At the DFT-HSE06 level, NaHfReH6 (P3m1, No. 156) shows a calculated smallest direct gap of 2.56 eV.
In experiments on BiGaTeO6 (P312), the band gap is 3.49 eV (298 K, UV-vis diffuse reflectance). According to DFT-HSE06, BiGaTeO6 (P312, No. 149) has a calculated smallest direct gap of 3.83 eV, a volumetric mass density of 7.23 g/cc and an energy relative to the most stable decomposition products of -34 meV/atom.
At the DFT-HSE06 level, BaPt(CN)4 (Immm, No. 71) shows a calculated smallest direct gap of 4.63 eV.
According to r2SCAN+U, AgVF6 (P42/mcm, No. 132) has a calculated smallest direct gap of 1.35 eV.
According to DFT-PBE, CsTaF6 (P63mc) has a calculated smallest direct gap of 6.54 eV.
At the DFT-r2SCAN level, MgZn3Se4 (P-4m2, No. 115) shows a calculated smallest direct gap of 2.14 eV.
At the DFT-HSE06 level, RbBaI3 (Pnma, No. 62) shows a calculated smallest direct gap of 4.58 eV.
According to DFT-r2SCAN, YbHfO3 (Pnma, No. 62) has a calculated smallest direct gap of 0.76 eV.
According to r2SCAN+rVV10, CsLiZnS2 (I-4m2) has a calculated smallest direct gap of 3.23 eV.
At the r2SCAN+D4 level, arsenic triiodide (AsI3) (P-1, No. 2) shows a calculated smallest direct gap of 2.19 eV.
According to DFT-HSE06, AlGeSe (P-3m1) has a calculated smallest direct gap of 1.42 eV.
According to r2SCAN+rVV10, Na2MgSnSe4 (P2/c) has a calculated smallest direct gap of 1.31 eV.
Experimentally, KGdS2 (R-3m) has a band gap of 3.76 eV (doped, band edge in photoluminescence excitation). At the DFT-PBE level, KGdS2 (R-3m) shows a calculated smallest direct gap of 1.99 eV.
According to DFT-HSE06, LiRhGeO4 (Imma) has a calculated smallest direct gap of 3.81 eV.
At the DFT-r2SCAN level, TlAgS (Pnma, No. 62) shows a calculated smallest direct gap of 0.65 eV.
According to r2SCAN+U, Ca2CdWO6 (P21/c, No. 14) has a calculated smallest direct gap of 3.55 eV.